Within PET-OMat-S (machine-learned potential), Pt3Mg5 (Cmmm) is found to have a formation enthalpy of -0.68 eV atom⁻¹.
HgCdMg2S3Se (Pm) was studied in MACE-MPA-0 (machine-learned potential), where its formation enthalpy equals -0.89 eV atom⁻¹.
K2SeSO8 (P1) was studied in r²SCAN, where its formation enthalpy equals -1.30 eV atom⁻¹.
Within r²SCAN, BiTlAu2Cl6 (R-3) (remark: doubtful: it relaxed to a cell whose proportions differ from the given one's by over 8%) is found to have a formation enthalpy of -0.71 eV atom⁻¹.
Within GGA-PBEsol, AlZn2Sc3Mg3 (P-62m) is found to have a formation enthalpy of -0.20 eV atom⁻¹.
Al7PSb6 (I-4m2) was studied in r2SCAN+D4, where its formation enthalpy equals -0.28 eV atom⁻¹.
Within PET-OMAD-S (machine-learned potential), V2TaN3 (P31m) is found to have a formation enthalpy of -0.94 eV atom⁻¹.
In3BPSb3 (R3m) was studied in LDA (remark: doubtful: it includes the strain energy of another functional's geometry), where its formation enthalpy equals 0.21 eV atom⁻¹.
Within PET-OMat-S (machine-learned potential), Bi7In8P (F-43m) is found to have a formation enthalpy of 0.03 eV atom⁻¹.
Within LAK, VNbIn2O8 (P2) (remark: doubtful: it includes the strain energy of another functional's geometry) is found to have a formation enthalpy of -2.44 eV atom⁻¹.
SnZnAg2S3Se (P1) was studied in r²SCAN, where its formation enthalpy equals -0.50 eV atom⁻¹.
AlVC2 (P3m1) was studied in RPA@r2SCAN, where its formation enthalpy equals 0.08 eV atom⁻¹.
Within rVV10, PbSiC3 (R-3m) is found to have a formation enthalpy of 0.96 eV atom⁻¹.
Within GGA-PBEsol, YAgSSe (R-3m) is found to have a formation enthalpy of -1.27 eV atom⁻¹.
Within GGA-PBEsol, YLaAg4 (F-43m) is found to have a formation enthalpy of -0.19 eV atom⁻¹.
ZrNbW2N4 (Pmm2) was studied in SCAN (remark: doubtful: it includes the strain energy of another functional's geometry), where its formation enthalpy equals -0.84 eV atom⁻¹.
ordered Sn0.25Ge0.75Se2 (P-4) was studied in LDA (remark: doubtful: it includes the strain energy of another functional's geometry), where its formation enthalpy equals -0.20 eV atom⁻¹.
Within HSE, AGSe (AgGaSe2) (Pmn21) (remark: doubtful: it includes the strain energy of another functional's geometry) is found to have a formation enthalpy of -0.49 eV atom⁻¹. In experiments on AgGaSe2 (I-42d), the formation enthalpy is -239.4 kJ/mol (298 K, EMF).
AgCu2Al2 (P3m1) was studied in r²SCAN, where its formation enthalpy equals -0.12 eV atom⁻¹.
Within BLYP, Ga6Ba (P4/mmm) (remark: doubtful: it includes the strain energy of another functional's geometry) is found to have a formation enthalpy of -0.24 eV atom⁻¹.
K5H4F (Immm) was studied in PBEsol+D3, where its formation enthalpy equals -0.86 eV atom⁻¹.
Within MS-PBEl, BaPBiO6 (P312) is found to have a formation enthalpy of -1.73 eV atom⁻¹.
Within PET-OMAD-S+D3(BJ) (machine-learned potential), Ga3P2As (C222) is found to have a formation enthalpy of -0.34 eV atom⁻¹.
Within PET-OMAD-S (machine-learned potential), Ti2NbAl9 (P-3m1) is found to have a formation enthalpy of -0.34 eV atom⁻¹.
Within r²SCAN, YBO2S (Cmc21) is found to have a formation enthalpy of -2.79 eV atom⁻¹.
Within GGA-PBEsol, VTlCs2Se4 (I-42m) is found to have a formation enthalpy of -0.87 eV atom⁻¹.
Al2SrC2 (P-3m1) was studied in HSE (remark: doubtful: it includes the strain energy of another functional's geometry), where its formation enthalpy equals -0.17 eV atom⁻¹.
LiAg3Sr4As4 (I-42m) was studied in GGA-PBEsol, where its formation enthalpy equals -0.82 eV atom⁻¹.
Within r²SCAN, AlCu2Mo (P63/mmc) is found to have a formation enthalpy of 0.17 eV atom⁻¹.
TiNi2In (Fm-3m) was studied in RPA@r2SCAN, where its formation enthalpy equals -0.36 eV atom⁻¹. In experiments on it, the formation enthalpy is -114 kJ/mol (298 K, direct reaction calorimetry).
Within vdW-DF-C09, BaCuSn (P63/mmc) is found to have a formation enthalpy of -0.40 eV atom⁻¹.
TiHf2Te3H6 (Cm) was studied in LDA (remark: doubtful: it includes the strain energy of another functional's geometry), where its formation enthalpy equals -0.62 eV atom⁻¹.